Computed values

With r²SCAN+SOC, we obtain for the ThGeTe(100) surface (space group I4/mmm, No. 139) (thickness t = 6.3 Å) (remark: doubtful: the cells may differ in a second way, such as a distortion that only some of them made, so their differences needn't come from the stated change) an electron work function of 4.12 eV.
Calculations on a (111) film of Fe3Ga (about 8 Å thick) with DFT (LDA) yield an electron work function of 4.89 eV.
With PBE+D3(BJ), we obtain for a sheet of TaS2 (space group R-3m) (4 layers) an electron work function of 5.09 eV. When TaS2 (P63/mmc) is measured, the work function is 5.6 eV.
Calculations on the rhenium ditelluride(001) surface (space group Pa-3, No. 205) (thickness t = 6.5 Å) with DFT (PBEsol) yield an electron work function of 4.02 eV.
Calculations on a sheet of MoSeTe (space group P63mc) (4 layers) with DFT (LDA) (remark: doubtful) yield an electron work function of 3.63 eV.
With DFT (PBE), we obtain for a film with its surfaces parallel to the (100) planes of indium bismuthide (thickness ≈ 7 Å) an electron work function of 3.97 eV.
Calculations on a freestanding sheet of NbV3S4Se4 with RPBE (remark: doubtful) yield an electron work function of 5.33 eV.
Calculations on the ordered Hf0.5Ti0.5B(100) surface (space group Pmn2_1, No. 31) (thickness t = 4.7 Å) with DFT (PBE) yield an electron work function of 3.72 eV.
Calculations on the bcc iron(111) surface (thickness t = 9.8 Å) with DFT (PBEsol) yield an electron work function of 4.00 eV. Experimentally, the (111) surface of Fe (Im-3m) has a work function of 4.81 eV ((111) face).
With hybrid DFT (HSE06), we obtain for neutral V_Bi (site 1 of 2) in a sheet of Bi2InSbTe6 (20 atoms per supercell) an electron work function of 5.47 eV.
With DFT (r2SCAN), we obtain for the 1T-palladium ditelluride(11-20) surface (thickness t = 6.1 Å) an electron work function of 4.91 eV.
With DFT (PBE), we obtain for neutral Si_Te in a sheet of silicon ditelluride (36 atoms per supercell) an electron work function of 4.85 eV.